Formula, Symmetry, Case, Method, Remark, Result, experimental value
rhombohedral La2SeF2Cl2, #166, +2.4% strain applied along the [1-100] axis, rVV10, without LO-TO splitting, highest-frequency Γ mode without LO–TO splitting 309 cm⁻¹, -
tetragonal zircon BiVO4, -, +0.8% strain applied along the [100] axis, HSE06 hybrid DFT, without LO-TO splitting, highest-frequency Γ mode without LO–TO splitting 902 cm⁻¹, unstrained BiVO4 (I41/amd): highest zone-centre phonon 858 cm⁻¹ (Raman)
monoclinic In3Cr2NiO6, #12, -, HSE06 hybrid DFT, not the ground state, net magnetic moment μ 0.62 μB/atom, -
tetragonal AgAl3As2Se2, #115, -, HSE06 hybrid DFT, -, mean atomic volume 23.9 Å³/atom, -
MgNbAl4, F-43m, -, r2SCAN meta-GGA, without LO-TO splitting, highest-frequency Γ mode without LO–TO splitting 535 cm⁻¹, -
trigonal InNiVBr6, #149, -, SevenNet-l3i5 (machine-learned potential), not the ground state; doubtful: it relaxed to a cell whose proportions differ from the given one's by over 8%, heat of formation -0.74 eV per atom, -
Al4Pb, I4/m, -, r2SCAN meta-GGA, without LO-TO splitting, highest-frequency Γ mode without LO–TO splitting 271 cm⁻¹, -
cubic NaYRuH6, #216, -, revTPSS, -, computed VBM–CBM gap 2.71 eV, -